{"formula": "Sb₂OF₈", "sg": "P2/c", "xc": "r2SCAN+rVV10", "theoretical band gap [eV]": 3.3}
{"formula": "alpha-lithium oxide", "expt.": "band gap = 8.0 eV", "xc": "HSE06 hybrid DFT", "theoretical band gap [eV]": 6.7}
{"formula": "Ag3VO4", "sg": "C2/c", "xc": "HSE06 hybrid DFT", "theoretical band gap [eV]": 2.4}
{"formula": "Cr₁₁Si₂₄S", "sg": "F222", "xc": "r2SCANh", "theoretical band gap [eV]": 0.7}
{"formula": "CuCd₂GaTe₄", "sg": "I-42m", "xc": "an optimally tuned hybrid with spin-orbit coupling", "theoretical band gap [eV]": 1.3}
{"formula": "BaGe7P12", "sg": "R-3", "expt.": "band gap = 1.6 eV (powder, diffuse reflectance)", "xc": "HSE06 hybrid DFT", "theoretical band gap [eV]": 1.0}
{"formula": "Mg₈Cd₈OTe₃Se₁₂", "sg": "C2", "xc": "DD-RSH-CAM with spin-orbit coupling", "theoretical band gap [eV]": 2.4}
{"formula": "NaBiO2", "sg": "C2/c", "xc": "HSE06 hybrid DFT", "theoretical band gap [eV]": 1.8}
{"formula": "MnAs₂O₆", "sg": "P-31m", "xc": "HSE06 hybrid DFT", "theoretical band gap [eV]": 3.6}
{"formula": "Tb₂MnSbO₇", "sg": "Imma", "xc": "r2SCAN+U", "remark": "4f levels left out", "theoretical band gap [eV]": 0.6}
{"formula": "rutile tin dioxide", "case": "start: r²SCAN", "expt.": "band gap = 3.54 eV", "xc": "GW (G0W0 from r2SCAN)", "theoretical band gap [eV]": 3.3}
{"formula": "TiMoN₂", "sg": "P-6m2", "case": "no spin", "xc": "HSE06 hybrid DFT", "theoretical band gap [eV]": 0.0}
{"formula": "Y₂Mn₂O₇", "sg": "Fd-3m", "xc": "HSE06 hybrid DFT", "theoretical band gap [eV]": 2.7}
{"formula": "MgZn2S3", "sg": "Cmc21", "xc": "DD-RSH-CAM with spin-orbit coupling", "theoretical band gap [eV]": 4.6}
{"formula": "Y3AlSe6", "sg": "Cmc21", "xc": "HSE06 hybrid DFT", "theoretical band gap [eV]": 2.6}
{"formula": "In₂TeSe₄", "sg": "I4/m", "xc": "an optimally tuned hybrid with spin-orbit coupling", "theoretical band gap [eV]": 2.2}
{"formula": "Sr₂₄Hf₃SiO₃₂", "sg": "Pm-3m", "xc": "G0W0 with spin-orbit coupling", "theoretical band gap [eV]": 5.0}
{"formula": "Cd5SeS4", "sg": "Cmc21", "xc": "HSE06+D3", "theoretical band gap [eV]": 2.0}
{"formula": "Y2O2(O2)", "sg": "C2/m", "xc": "HSE06 hybrid DFT", "theoretical band gap [eV]": 5.7}
{"formula": "baddeleyite-type niobium oxynitride", "sg": "P2₁/c", "case": "start: r²SCAN", "expt.": "NbON (P21/c): optical gap = 2.1 eV (at an unstated temperature, on a film)", "xc": "GW (G0W0 from r2SCAN)", "theoretical band gap [eV]": 2.5}
{"formula": "YCrO4F", "sg": "C2/m", "xc": "r2SCAN meta-GGA", "theoretical band gap [eV]": 2.7}
{"formula": "BaIn₂O₄", "sg": "P2₁/c", "expt.": "band gap = 2.8 eV (monoclinic, powder, diffuse reflectance)", "xc": "G0W0 with spin-orbit coupling", "theoretical band gap [eV]": 3.1}
{"formula": "NaGaGeSe4", "sg": "I-4", "xc": "HSE06 hybrid DFT", "theoretical band gap [eV]": 3.0}
{"formula": "Mg₃ZnS₄", "sg": "P-43m", "xc": "HSE06 hybrid DFT", "theoretical band gap [eV]": 4.1}
{"formula": "Cd₄BeTe₅", "sg": "I-4", "xc": "HSE06 hybrid DFT", "theoretical band gap [eV]": 2.0}
{"formula": "VMnCo₄Si₂", "sg": "R-3m", "xc": "r2SCAN meta-GGA", "theoretical band gap [eV]": 0.0}
{"formula": "Y₃BiO", "sg": "Pm-3m", "xc": "r2SCAN+rVV10", "theoretical band gap [eV]": 0.0}
{"formula": "Ti₁₅WS₃₂", "sg": "R-3m", "case": "no spin", "xc": "r2SCANh", "theoretical band gap [eV]": 0.0}
{"formula": "RbTa(PO₄)₂", "sg": "C2/m", "xc": "HSE06 hybrid DFT", "theoretical band gap [eV]": 5.1}
{"formula": "Tl3TaSe4", "sg": "I-43m", "xc": "G0W0 with spin-orbit coupling", "theoretical band gap [eV]": 2.8}
{"formula": "CaAcIn", "sg": "P63/mmc", "xc": "DFT (PBEsol)", "theoretical band gap [eV]": 0.0}
{"formula": "Ba₂MoO₃F₄", "sg": "Cc", "xc": "HSE06 hybrid DFT", "theoretical band gap [eV]": 4.7}